Computed values

Cl2 Eu2 H4 Zn1 (P3, no. 143) by r²SCAN → theoretical density 4.69 g/cm3, decomposition energy (negative if stable) 56 meV per atom, energy of cohesion 3.11 eV/atom
ZrRe2Si6 (I4/mmm) by r²SCAN → magnetic moment per atom 0.00 Bohr magnetons per atom
thortveitite-type Mg2As2O7 (C2/m) by HSE06 → theoretical band gap 5.52 eV
Co2 La1 (P6/mmm, no. 191) by GGA-PBE → compression modulus 88 GPa
CuNiTe2O8 (P21/c) by HSE06 → theoretical E<sub>g</sub>^dir 2.70 eV, theoretical density 6.27 g/cm3
Ce1 Fe2 Si2 (I4/mmm, no. 139) by r²SCAN → compression modulus 94 GPa
Cl3 Cu1 Rb1 (Pbcn, no. 60) by r²SCAN → volume 25.9 A^3/atom [observed: volume = 25.63 Å³/atom (diffraction)]
F6 P1 Rb1 (P6<sub>3</sub>mc, no. 186), start: r²SCAN by G0W0@r2SCAN → smallest vertical quasi-particle gap at the G₀W₀ level with an r²SCAN reference 13.28 eV, r2SCAN-based G0W0 direct–fundamental gap difference 0.00 eV
O3 Te1 (Pnma, no. 62) by diffusion Monte Carlo on cohesion (with LDA's fixed nodes, against r2SCAN) → DMC correction to the cohesive energy -0.38 eV/atom
Sm2O3 (Ia-3) by HSE06 → E<sub>form</sub> -3.57 eV/atom [observed: formation enthalpy = -1827 kJ/mol (powder, 298 K, solution calorimetry)]
C2 Ru1 Th2 (I4/mmm, no. 139) by r²SCAN → G 55.3 GPa, Young's modulus (Y) 146 GPa
Al1 Cs2 F6 Na1 (Fm-3m, no. 225) by r²SCAN → G 18.1 GPa, Young's modulus (Y) 48 GPa
O5 V2 (Fdd2, no. 43) by r²SCAN → volume 19.2 A^3/atom [observed: O5 V2 (Pmmn): volume = 12.65 Å³/atom (diffraction)]
Ag2 S4 Sn1 Zn1 (I-4, no. 82) by HSE06 with spin-orbit coupling → theoretical band gap 1.63 eV
Cr1 I1 Mn1 Se1 Te1 (Pnma, no. 62) by r2SCAN+rVV10 → E<sub>form</sub> -0.67 eV/atom
Fe3 Li2 Mo1 O8 (C2, no. 5) by r2SCAN+U → magnetic moment per atom 0.07 Bohr magnetons per atom